DFT results

At the r²SCANh level, beta-MnO2 (space group P42/mnm) shows a largest site-resolved magnetic moment of 2.47 μ_B, a μ_0M_s of 0.00 T and an energetic preference for ferromagnetism over the lowest-lying alternative ordering of -39 meV per magnetic atom. In the lab, it shows an ordered moment of 2.34 μB (rutile, for Mn, neutron scattering).

At the r2SCAN level, MnPd3 (space group Fm-3m) shows a largest site-resolved magnetic moment of 4.24 μ_B, a μ_0M_s of 0.00 T, a magnitude of the spin polarisation P at the Fermi energy of 0.0 % and an energetic preference for ferromagnetism over the lowest-lying alternative ordering of -46 meV per magnetic atom. In experiments on MnPd3 (long-period Cu3Au-type superlattice, I4/mmm), the ordered moment is 4.1 μB (powder, for Mn, neutron diffraction).

According to r2SCAN, LaSmSb (space group I4/mmm) (remark: 4f moments left out) has a largest site-resolved magnetic moment of 0.12 μ_B, a μ_0M_s of 0.05 T, a magnitude of the spin polarisation P at the Fermi energy of 17 % and an energetic preference for ferromagnetism over the lowest-lying alternative ordering of 5 meV per magnetic atom.

At the r²SCAN+rVV10 level, Mn2FeTe3 (space group Pmmn) shows a largest site-resolved magnetic moment of 4.10 μ_B, a μ_0M_s of 0.00 T and an energetic preference for ferromagnetism over the lowest-lying alternative ordering of -277 meV per magnetic atom.

According to r²SCAN+U+rVV10, ScTi2Cl6 (space group C2) has a largest site-resolved magnetic moment of 1.71 μ_B, a μ_0M_s of 0.06 T and an energetic preference for ferromagnetism over the lowest-lying alternative ordering of -45.9 meV per magnetic atom.

At the r2SCAN level, YGa (space group Cmcm) shows a largest site-resolved magnetic moment of 0.10 μ_B, a μ_0M_s of 0.06 T, a magnitude of the spin polarisation P at the Fermi energy of 42 % and an energetic preference for ferromagnetism over the lowest-lying alternative ordering of 11 meV per magnetic atom.

According to r²SCAN+U, K5NiGe2O8 (space group P-1) (remark: the magnetic order is undecided) has a largest site-resolved magnetic moment of 0.82 μ_B, a μ_0M_s of 0.04 T and an energetic preference for ferromagnetism over the lowest-lying alternative ordering of 0.0 meV per magnetic atom.

At the r²SCAN+rVV10 level, Cs2LiGdCl6 (space group Fm-3m) (remark: the magnetic order is undecided) shows a largest site-resolved magnetic moment of 6.94 μ_B, a μ_0M_s of 0.29 T and an energetic preference for ferromagnetism over the lowest-lying alternative ordering of 0.0 meV per magnetic atom.

At the r2SCAN level, Ti6IrCu (space group Pm-3) shows a largest site-resolved magnetic moment of 0.34 μ_B, a μ_0M_s of 0.00 T, a magnitude of the spin polarisation P at the Fermi energy of 0.0 % and an energetic preference for ferromagnetism over the lowest-lying alternative ordering of -6 meV per magnetic atom.

According to r²SCAN+U, BaFe2O4 (space group C2) has a largest site-resolved magnetic moment of 3.64 μ_B, a μ_0M_s of 0.00 T and an energetic preference for ferromagnetism over the lowest-lying alternative ordering of -327.7 meV per magnetic atom. In experiments on BaFe2O4 (gamma, stuffed tridymite, orthorhombic Cmc2_1, Cmc21), the ordered moment is 3.74 μB (for Fe, 300 K, neutron powder diffraction).

At the r²SCAN+U level, CrTi2O5 (space group Cmcm) shows a largest site-resolved magnetic moment of 2.46 μ_B, a μ_0M_s of 0.51 T and an energetic preference for ferromagnetism over the lowest-lying alternative ordering of 14 meV per magnetic atom.

According to PBE, Gd2RuAl3 (space group P63/mmc) has a largest site-resolved magnetic moment of 7.04 μ_B, a μ_0M_s of 1.41 T, a magnitude of the spin polarisation P at the Fermi energy of 7 % and an energetic preference for ferromagnetism over the lowest-lying alternative ordering of 1 meV per magnetic atom.

According to r2SCAN, CaNiRu2B2 (space group Imma) has a largest site-resolved magnetic moment of 0.28 μ_B, a μ_0M_s of 0.00 T, a magnitude of the spin polarisation P at the Fermi energy of 0.0 % and an energetic preference for ferromagnetism over the lowest-lying alternative ordering of -7 meV per magnetic atom.

At the r2SCAN level, TiMnSn (space group P4/nmm) shows a largest site-resolved magnetic moment of 3.71 μ_B, a μ_0M_s of 0.61 T, a magnitude of the spin polarisation P at the Fermi energy of 69 % and an energetic preference for ferromagnetism over the lowest-lying alternative ordering of 8.4 meV per magnetic atom.

According to r2SCAN, Ag2RuAsO6 (space group P1) has a largest site-resolved magnetic moment of 1.40 μ_B, a μ_0M_s of 0.00 T and an energetic preference for ferromagnetism over the lowest-lying alternative ordering of -49 meV per magnetic atom.

At the r²SCAN+rVV10 level, Rb2CuHgBr6 (space group P1) shows a largest site-resolved magnetic moment of 0.50 μ_B, a μ_0M_s of 0.00 T and an energetic preference for ferromagnetism over the lowest-lying alternative ordering of -2 meV per magnetic atom.